First-principles data

| Crystal | Space group | Case | Functional | Remark | Highest zone-center phonon frequency [cm⁻¹] | measured |
|---|---|---|---|---|---|---|
| GaInN2 | P-4m2 | - | PBE | without LO-TO splitting | 588 | - |
| wurtzite CdTe | P6_3mc | - | WC | without LO-TO splitting | 156 | CdTe (F-43m): highest zone-centre phonon 141 cm⁻¹ (Raman scattering) |
| alpha-NaS | - | at 2 GPa | PBE | without LO-TO splitting | 471 | NaS (P63/mmc) at ambient pressure: highest zone-centre phonon 450 cm⁻¹ (powder, Raman) |
| PbCdI4 | R-3m | - | LDA | without LO-TO splitting | 144 | - |
| SiGe | Pmma | -1.2% biaxial strain in the (100) plane | PET-MAD-S 1.6 (machine-learned potential) | without LO-TO splitting | 488 | Si0.5Ge0.5 (diamond-type random alloy, Fd-3m): highest zone-centre phonon 490 cm⁻¹ (film, 300 K, Raman scattering) |
| Nb2ZrHfO8 | P2/m | - | MACE-MPA-0 (machine-learned potential) | without LO-TO splitting | 621 | - |
| WMoS2Se2 | - | sheet, +3.2% biaxial strain in its plane | Stillinger-Weber (force field) | without LO-TO splitting | 483 | - |
| HfPtSi | F-43m | - | rev-vdW-DF2 | without LO-TO splitting | 258 | - |
| B2 AlNi | Pm-3m | +4.5% biaxial strain in the (111) plane | PBE | without LO-TO splitting | 308 | - |
| NaO4I | I4_1/a | -1.2% uniaxial strain along [110] | CHGNet 0.3.0 (machine-learned potential) | without LO-TO splitting | 761 | unstrained NaO4I (I41/a): highest zone-centre phonon 847.3 cm⁻¹ (powder, 293 K, Raman) |
| PdNi3Si2 | P-3m1 | - | PET-OMat-S (machine-learned potential) | without LO-TO splitting | 383 | - |
| LiInO | P4/mmm | +1.5% biaxial strain in the (001) plane, other dimensions held | MACE-MPA-0 (machine-learned potential) | without LO-TO splitting | 353 | - |
| Ru2ThGe2 | I4/mmm | +1.6% uniaxial strain along [110] | PET-OMat-S (machine-learned potential) | without LO-TO splitting | 275 | - |
| AlGaNP | P3m1 | +0.8% biaxial strain in the (0001) plane | SevenNet-l3i5 (machine-learned potential) | without LO-TO splitting | 620 | - |
| V2ZrHfO8 | Pm | - | PET-OMat-S (machine-learned potential) | without LO-TO splitting | 937 | - |
| SiCu3 | Pm-3m | on the lattice of PtCu3 | MACE-MPA-0 (machine-learned potential) | without LO-TO splitting | 206 | - |